Computed values

Q: What does HSE06 hybrid DFT give for Ca$_4$Ni$_4$Pb (space group C2/m, monoclinic)?
A: The volume is 21.8 Å³/atom.

Task: estimate the DFT (PBEsol) result for HfFePtSi$_2$ (space group I$\bar{4}$m2, tetragonal).
Answer: volume 14.3 Å³/atom

Task: estimate the HSE06 hybrid DFT result for CuCd$_2$ScTe$_4$ (space group Ama2, orthorhombic).
Answer: volume 33.1 Å³/atom

Task: estimate the r2SCAN meta-GGA result for YPd$_5$Al$_2$ (space group I4/mmm, tetragonal).
Answer: volume 15.7 Å³/atom

Task: estimate the PET-MAD-S 1.6 (machine-learned potential) result for BeHg$_3$Se$_2$Te$_2$ (space group Pmm2, orthorhombic).
Answer: volume 29.0 Å³/atom

Task: estimate the TM result for MgZrTe$_2$ (space group P6$_3$/mmc, hexagonal) (at a pressure of 1 GPa).
Answer: volume 24.3 Å³/atom

Q: What does r2SCAN meta-GGA give for La$_4$ZnAg$_2$In (space group R$\bar{3}$m, rhombohedral)?
A: The volume is 28.4 Å³/atom.

Q: What does OFR2 give for BaCa$_2$NP (space group P4/mmm, tetragonal) (at a pressure of 4.5 GPa)?
A: The volume is 22.4 Å³/atom.

Task: estimate the HSE06 hybrid DFT result for AgIn5 (space group I4/mcm) (at 1 GPa).
Answer: volume 24.7 Å³/atom

Q: What does HSE06 hybrid DFT give for BaSrLaBiO6 (space group Cm)?
A: The volume is 16.4 Å³/atom.

When Sr2CoO3Cl (P4/nmm) is measured, the volume is 15.57 Å³/atom (diffraction).
Q: What does DFT (PBEsol) give for Sr2CoO3Cl (space group P4/nmm) (spins ferromagnetic)?
A: The volume is 14.9 Å³/atom.

In experiments on unstrained CoPt (P4/mmm), the volume is 13.34 Å³/atom (diffraction).
Q: What does PET-OMat-S (machine-learned potential) give for L10 CoPt (-1.5% (001) biaxial strain)?
A: The volume is 13.2 Å³/atom.

Q: What does DFT (PBEsol) give for Fe5CoPd6 (space group Immm)?
A: The volume is 13.1 Å³/atom.

Task: estimate the r²SCAN+rVV10 result for LiSnAs (space group R$\bar{3}$m, rhombohedral).
Answer: volume 21.9 Å³/atom

Measurements on unstrained BaCu2O2 (I41/amd) find a volume of 16.48 Å³/atom (diffraction).
Q: What does DFT-LDA give for BaCu2O2 (space group I41/amd) (+1.5% biaxial strain in the (110) plane)?
A: The volume is 15.6 Å³/atom.

Q: What does DFT (PBEsol) give for Sc$_5$IrIn$_4$ (space group P4/mmm, tetragonal) (-0.5% (001) biaxial strain)?
A: The volume is 20.5 Å³/atom.

Q: What does DFT (PBEsol) give for Cd$_2$Hg$_2$STe$_3$ (space group R3m, rhombohedral)?
A: The volume is 32.0 Å³/atom.

Q: What does DFT (PBEsol) give for BaFeSb$_2$O$_6$ (space group R3, rhombohedral)?
A: The volume is 15.8 Å³/atom.

Task: estimate the r2SCAN meta-GGA result for CeNi (space group Cmcm, orthorhombic) (uniaxial strain ε = +0.5% along [010]).
Answer: volume 20.1 Å³/atom

Task: estimate the DFT (PBEsol) result for SrScO$_3$ (space group Pm$\bar{3}$m, cubic).
Answer: volume 13.6 Å³/atom

Task: estimate the HISS result for Ag$_2$CuAl (space group P4/mmm, tetragonal) (remark: doubtful: it relaxed to a cell whose proportions differ from the given one's by over 8%).
Answer: volume 15.4 Å³/atom

Q: What does r2SCAN meta-GGA give for TiCo$_4$Al$_3$ (space group I4/mmm, tetragonal) (at a pressure of 9 GPa)?
A: The volume is 11.2 Å³/atom.

Q: What does r2SCAN meta-GGA give for TaNb$_2$WCo$_8$ (space group P3m1, trigonal)?
A: The volume is 12.2 Å³/atom.

Q: What does r2SCAN meta-GGA give for In5Al3As4Sb4 (space group R3m)?
A: The volume is 29.6 Å³/atom.

Q: What does PET-OMat-S (machine-learned potential) give for CoNi$_4$Cu$_4$In$_3$ (space group P3m1, trigonal) (at a pressure of 3 GPa)?
A: The volume is 13.3 Å³/atom.

Task: estimate the DFT (PBEsol) result for Ti$_4$PdPtNi$_2$Si$_4$ (space group Pm, monoclinic).
Answer: volume 15.3 Å³/atom

Q: What does r2SCAN meta-GGA give for CaIn2Sb (space group P4/mmm) (at 1.5 GPa)?
A: The volume is 26.1 Å³/atom.

Task: estimate the DFT (PBEsol) result for V$_2$MoGe$_2$ (space group P4/mbm, tetragonal).
Answer: volume 14.2 Å³/atom

Task: estimate the r²SCAN+D3(BJ) result for Sn$_2$S$_3$Se (space group P1, triclinic).
Answer: volume 24.1 Å³/atom

In the lab, Co (P63/mmc) shows a volume of 11.08 Å³/atom (diffraction).
Q: What does r2SCAN meta-GGA give for alpha-Co (space group P6$_3$/mmc, hexagonal) (ferromagnetic alignment)?
A: The volume is 10.7 Å³/atom.

Q: What does DFT-LDA give for TiCl$_2$ (space group Fmm2, orthorhombic) (-0.5% (010) biaxial strain)?
A: The volume is 17.9 Å³/atom.

In the lab, CoB (Pnma) shows a volume of 7.86 Å³/atom (diffraction).
Q: What does r2SCAN meta-GGA give for CoB (space group Pnma, orthorhombic)?
A: The volume is 7.6 Å³/atom.